Cu3SiO4 (#121)
functional: r2SCAN+U+rVV10
mean atomic volume: 10.9 A^3/atom

Ti3NiZn2 (#99)
functional: DFT (r2SCAN)
mean atomic volume: 14.7 A^3/atom

Ba5Sb2O2 (#123)
functional: DFT (r2SCAN)
mean atomic volume: 33.7 A^3/atom

Hf15VO32 (Im-3m)
functional: DFT (r2SCAN)
mean atomic volume: 10.6 A^3/atom

BaAg8Cd3Zn12Ga8S32 (#1)
functional: r2SCANh
mean atomic volume: 21.6 A^3/atom

Cu2HgSnSe2S2 (#5)
functional: DFT (r2SCAN)
mean atomic volume: 22.9 A^3/atom

NaV3O7 (#62)
functional: hybrid DFT (HSE06)
mean atomic volume: 13.3 A^3/atom

ScCd2 (#63)
functional: DFT (r2SCAN)
mean atomic volume: 21.5 A^3/atom

BaPd2Zn2 (#139)
functional: r2SCAN+rVV10
mean atomic volume: 20.8 A^3/atom

yttrium pyrogermanate (#2)
functional: DFT (r2SCAN)
mean atomic volume: 12.7 A^3/atom
measured: Y2Ge2O7 (P41212): volume 13.02 Å³/atom (diffraction)

SnMo2O8 (#13)
functional: hybrid DFT (HSE06)
mean atomic volume: 12.3 A^3/atom

pyrite-type gold diantimonide
functional: r2SCAN+rVV10
mean atomic volume: 25.1 A^3/atom
measured: volume 24.60 Å³/atom (diffraction)

V2ZnC (#194)
functional: DFT (r2SCAN)
mean atomic volume: 11.8 A^3/atom

Gd2ZrO5 (#14)
functional: DFT (r2SCAN)
mean atomic volume: 13.8 A^3/atom

ScSn7O16 (#71)
functional: r2SCANh
mean atomic volume: 12.1 A^3/atom

La2C2Te (#15)
functional: DFT (r2SCAN)
mean atomic volume: 24.0 A^3/atom

Ti16CoC8As7 (#38)
functional: DFT (r2SCAN)
mean atomic volume: 13.2 A^3/atom

Ti15TaS32 (#166)
functional: DFT (r2SCAN)
mean atomic volume: 19.8 A^3/atom

FeIn11Mo12O48 (#65)
functional: r2SCAN+U
mean atomic volume: 11.9 A^3/atom

Y7In8AlTe16 (R-3m)
functional: HSEsol
mean atomic volume: 32.1 A^3/atom

CoAl6 (#15)
functional: DFT (r2SCAN)
mean atomic volume: 14.7 A^3/atom

Fe4Ga2O9 (#9)
functional: r2SCAN+U
mean atomic volume: 10.0 A^3/atom

Zr7Co3 (P63mc)
functional: BEEF-vdW
mean atomic volume: 19.5 A^3/atom

orthorhombic lithium superoxide
functional: DFT (r2SCAN)
mean atomic volume: 8.9 A^3/atom
measured: volume 9.61 Å³/atom (diffraction)

Ba2Ti5O9 (#123)
functional: DFT (r2SCAN)
mean atomic volume: 12.3 A^3/atom

VCo4Be3 (P4/mmm)
functional: DFT (r2SCAN)
mean atomic volume: 9.2 A^3/atom

Hg3OCl4 (#198)
functional: r2SCAN+rVV10
mean atomic volume: 24.2 A^3/atom
measured: volume 24.81 Å³/atom (diffraction)

CuMg2InS4 (Pmn21)
functional: r2SCAN+rVV10
mean atomic volume: 21.8 A^3/atom

Tb2AgSi3 (#69)
functional: DFT (r2SCAN)
mean atomic volume: 19.9 A^3/atom

TiSn2O4 (#135)
functional: DFT (r2SCAN)
mean atomic volume: 15.4 A^3/atom

Gd15LuCu16O48 (R3)
functional: hybrid DFT (HSE06)
mean atomic volume: 10.8 A^3/atom

double perovskite strontium magnesium tungstate (#87)
functional: r2SCAN+rVV10
mean atomic volume: 12.2 A^3/atom